Compound	Symmetry	Case	Functional	Remark	Result	measured
tetragonal ordered AlP$_{0.5}$Sb$_{0.5}$	I-42d	uniaxial [100] strain of -2.4%	HSE06	-	lattice constant c 11.65 Å; calculated density 3.539 g/cm³; average nearest-neighbor distance 2.449 Å; min. P–1NN distance 2.384 Å; distance from P to its farthest first-shell neighbor 2.389 Å; mean transverse strain ε$_{trans}$ 0.803 %	-
Mn2MoN	R3m	+2% biaxial strain in the (11-20) plane	PBEsol	-	lattice constant c 20.95 Å; calculated density 8.579 g/cm³; average nearest-neighbor distance 2.116 Å; min. N–1NN distance 1.941 Å; distance from N to its farthest first-shell neighbor 2.000 Å; strain perpendicular to the (11-20) plane -1.682 %	-
Ti2RuSi2	P4/mbm	-2.4% uniaxial strain along [100]	r2SCAN	-	lattice constant c 3.869 Å; calculated density 5.818 g/cm³; average nearest-neighbor distance 2.444 Å; min. Ti–1NN distance 2.563 Å; distance from Ti to its farthest first-shell neighbor 3.224 Å; mean transverse strain ε$_{trans}$ 0.902 %	-
trigonal ordered SbGaS$_{0.5}$Se$_{2.5}$	P-3m1	-	r²SCAN+D3(BJ)	doubtful	lattice constant c 18.82 Å	-
tetragonal ordered Mg$_{0.25}$Cd$_{0.5}$Hg$_{0.25}$S	I-42m	uniaxial [100] strain of +0.8%	HSE06	-	lattice constant c 11.68 Å; calculated density 4.817 g/cm³; average nearest-neighbor distance 2.491 Å; min. Mg–1NN distance 2.452 Å; distance from Mg to its farthest first-shell neighbor 2.452 Å; mean transverse strain ε$_{trans}$ -0.331 %	-
Zr3S2Se2Te2	P3m1	-	r²SCAN+D3(BJ)	doubtful	lattice constant c 18.90 Å	-
rhombohedral CdCr$_2$O$_6$V	R3	uniaxial [11-20] strain of +1%	r2SCAN	-	lattice constant c 13.74 Å; calculated density 5.771 g/cm³; distance from O to its farthest first-shell neighbor 2.155 Å; mean transverse strain ε$_{trans}$ -0.311 %	-
tetragonal Nb$_8$Ru	I4/mmm	uniaxial [100] strain of -1%	r2SCAN	-	lattice constant c 3.281 Å; calculated density 8.996 g/cm³; average nearest-neighbor distance 2.793 Å; min. Nb–1NN distance 2.780 Å; distance from Nb to its farthest first-shell neighbor 3.310 Å; mean transverse strain ε$_{trans}$ 0.343 %	-
tetragonal F$_2$MoOTl	P4/mmm	Pmmm ordering	PBEsol	-	lattice constant c 4.304 Å; calculated density 8.270 g/cm³; average nearest-neighbor distance 2.206 Å	-
hexagonal Hf$_3$In$_3$IrPd	P-6	biaxially strained by +1% in the (11-20) plane	r2SCAN	-	lattice constant c 3.346 Å; calculated density 12.18 g/cm³; average nearest-neighbor distance 2.801 Å; min. Ir–1NN distance 2.717 Å; distance from Ir to its farthest first-shell neighbor 3.346 Å; strain perpendicular to the (11-20) plane -0.910 %	-
tetragonal La$_3$LuMg$_4$	P4/mmm	-	PBEsol	doubtful: the k-mesh, or the interpolation on it, may be too coarse	lattice constant c 15.53 Å	-
Bi2CN2O2	P-3m1	-1.2% biaxial strain in the (10-10) plane	HSE06	-	lattice constant c 8.092 Å; calculated density 7.554 g/cm³; average nearest-neighbor distance 1.812 Å; min. N–1NN distance 1.225 Å; distance from N to its farthest first-shell neighbor 1.225 Å; strain perpendicular to the (10-10) plane 1.371 %	-
rhombohedral Cl$_6$In$_2$LaTl	R3	-	PBEsol	doubtful	lattice constant c 19.40 Å	-
luzonite (AsCu$_3$S$_4$)	-	biaxially strained by +1.2% in the (100) plane	r2SCAN	-	lattice constant c 10.60 Å; calculated density 4.474 g/cm³; average nearest-neighbor distance 2.272 Å; min. S–1NN distance 2.263 Å; distance from S to its farthest first-shell neighbor 2.304 Å; strain perpendicular to the (100) plane -1.439 %	unstrained AsCu3S4 (luzonite, I-42m): a = 5.289, c = 10.44 Å, density 4.4 g/cm³ (specific gravity of mineral)
tetragonal silver indium diselenide	P4$_2$/m	uniaxial [100] strain of +1%	HSE06	-	lattice constant c 6.884 Å; calculated density 4.084 g/cm³; average nearest-neighbor distance 2.523 Å; min. Ag–1NN distance 2.491 Å; distance from Ag to its farthest first-shell neighbor 2.492 Å; mean transverse strain ε$_{trans}$ -0.095 %	unstrained AgInSe2 (chalcopyrite, I-42d): density 5.81 g/cm³ (X-ray)
Cs3MoO3H3	R3	+1% uniaxial strain along [1-100]	HSE06	-	lattice constant c 16.19 Å; calculated density 4.354 g/cm³; average nearest-neighbor distance 2.164 Å; min. Cs–1NN distance 2.914 Å; distance from Cs to its farthest first-shell neighbor 3.248 Å; mean transverse strain ε$_{trans}$ -0.315 %	-
tetragonal carbon dioxide	P4$_2$/mnm	pressurized to 0.5 GPa	r²SCAN+D3(BJ)	-	lattice constant c 4.592 Å; calculated density 1.828 g/cm³; average nearest-neighbor distance 1.160 Å	CO2 (dry ice, Pa-3) at ambient pressure: density 1560 kg/m³, or 1.56 g/cm³
MoPd7	I4/mmm	-0.75% biaxial strain in the (100) plane	r2SCAN	-	lattice constant c 15.40 Å; calculated density 11.79 g/cm³; average nearest-neighbor distance 2.708 Å; min. Pd–1NN distance 2.687 Å; distance from Pd to its farthest first-shell neighbor 2.821 Å; strain perpendicular to the (100) plane 0.898 %	-
rhombohedral Ba$_2$LaO$_6$Ta	R-3	uniaxial [1-100] strain of +1.5%	HSE06	-	lattice constant c 14.83 Å; calculated density 7.106 g/cm³; average nearest-neighbor distance 2.184 Å; min. O–1NN distance 1.999 Å; distance from O to its farthest first-shell neighbor 2.004 Å; mean transverse strain ε$_{trans}$ -0.587 %	-
MgPt4Zn3	I4/mmm	+2.4% biaxial strain in the (100) plane	r2SCAN	-	lattice constant c 14.34 Å; calculated density 14.07 g/cm³; average nearest-neighbor distance 2.654 Å; min. Zn–1NN distance 2.637 Å; distance from Zn to its farthest first-shell neighbor 2.872 Å; strain perpendicular to the (100) plane -2.683 %	-
MgPb4S5	R-3m	-1.5% uniaxial strain along [11-20]	HSE06	-	lattice constant c 51.15 Å; calculated density 6.863 g/cm³; average nearest-neighbor distance 2.870 Å; min. Mg–1NN distance 2.697 Å; distance from Mg to its farthest first-shell neighbor 2.760 Å; mean transverse strain ε$_{trans}$ 0.483 %	-
pretulite (scandium orthophosphate)	-	uniaxial [100] strain of +1.6%	r2SCAN	-	lattice constant c 5.778 Å; calculated density 3.645 g/cm³; average nearest-neighbor distance 1.640 Å; min. Sc–1NN distance 2.162 Å; distance from Sc to its farthest first-shell neighbor 2.260 Å; mean transverse strain ε$_{trans}$ -0.232 %	unstrained ScPO4 (I41/amd): a = 6.573, c = 5.792 Å (powder X-ray diffraction); unstrained ScPO4 (pretulite, I41/amd): density 3.71 g/cm³ (calculated from X-ray cell)
rhombohedral As$_2$SSe$_2$	R-3m	uniaxial [11-20] strain of +2.4%	HSE06+D3	-	lattice constant c 27.61 Å; calculated density 5.106 g/cm³; average nearest-neighbor distance 2.598 Å; min. Se–1NN distance 2.576 Å; distance from Se to its farthest first-shell neighbor 2.600 Å; mean transverse strain ε$_{trans}$ -0.668 %	-
Ba2GaNbO6	P4/mmm	-1.6% uniaxial strain along [100]	HSE06	-	lattice constant c 8.226 Å; calculated density 6.763 g/cm³; average nearest-neighbor distance 2.124 Å; min. Ba–1NN distance 2.718 Å; distance from Ba to its farthest first-shell neighbor 3.016 Å; mean transverse strain ε$_{trans}$ 0.499 %	-
Pb7S3SeTe3	R3m	-1.5% biaxial strain in the (10-10) plane	r2SCAN	-	lattice constant c 74.44 Å; calculated density 7.972 g/cm³; average nearest-neighbor distance 3.072 Å; min. S–1NN distance 2.978 Å; distance from S to its farthest first-shell neighbor 3.043 Å; strain perpendicular to the (10-10) plane 1.375 %	-
trigonal As$_3$B$_2$Ga$_2$Sb	P3m1	biaxially strained by +1% in the (10-10) plane	r2SCAN	-	lattice constant c 12.84 Å; calculated density 5.384 g/cm³; average nearest-neighbor distance 2.251 Å; min. Sb–1NN distance 2.517 Å; distance from Sb to its farthest first-shell neighbor 2.639 Å; strain perpendicular to the (10-10) plane -0.660 %	-
tetragonal ordered MgSn$_{0.5}$Si$_{0.5}$As$_2$	I-4	biaxially strained by +2% in the (100) plane	HSE06	-	lattice constant c 11.56 Å; calculated density 3.977 g/cm³; average nearest-neighbor distance 2.467 Å; min. Mg–1NN distance 2.616 Å; distance from Mg to its farthest first-shell neighbor 2.654 Å; strain perpendicular to the (100) plane -2.130 %	-
Fe2P-type GePt$_2$	-	-	r2SCAN	doubtful	lattice constant c 3.552 Å	a = 6.683, c = 3.527 Å (Fe2P type)
trigonal ordered Mg$_{0.5}$Zn$_{0.5}$S$_{0.875}$Se$_{0.125}$	P3m1	biaxially strained by +3% in the (10-10) plane	HSE06	-	lattice constant c 26.61 Å; calculated density 3.062 g/cm³; average nearest-neighbor distance 2.413 Å; min. Se–1NN distance 2.520 Å; distance from Se to its farthest first-shell neighbor 2.627 Å; strain perpendicular to the (10-10) plane -2.557 %	-
Ti3Pd5	P4/mmm	-2.4% uniaxial strain along [100]	r2SCAN	-	lattice constant c 11.47 Å; calculated density 9.158 g/cm³; average nearest-neighbor distance 2.658 Å; min. Pd–1NN distance 2.607 Å; distance from Pd to its farthest first-shell neighbor 3.342 Å; mean transverse strain ε$_{trans}$ 1.104 %	unstrained Ti3Pd5 (tetragonal tP8, P4/mmm): a = 3.263, c = 11.436 Å
hexagonal La$_2$NiPdPt$_8$	P6/mmm	biaxially strained by +1% in the (10-10) plane	r2SCAN	-	lattice constant c 17.48 Å; calculated density 15.11 g/cm³; average nearest-neighbor distance 2.712 Å; min. Pd–1NN distance 2.724 Å; distance from Pd to its farthest first-shell neighbor 2.737 Å; strain perpendicular to the (10-10) plane -0.949 %	-
rhombohedral Pt$_6$Ta$_7$	R-3m	uniaxial [11-20] strain of -1.5%	r2SCAN	-	lattice constant c 27.79 Å; calculated density 18.75 g/cm³; average nearest-neighbor distance 2.669 Å; min. Pt–1NN distance 2.538 Å; distance from Pt to its farthest first-shell neighbor 3.182 Å; mean transverse strain ε$_{trans}$ 0.374 %	-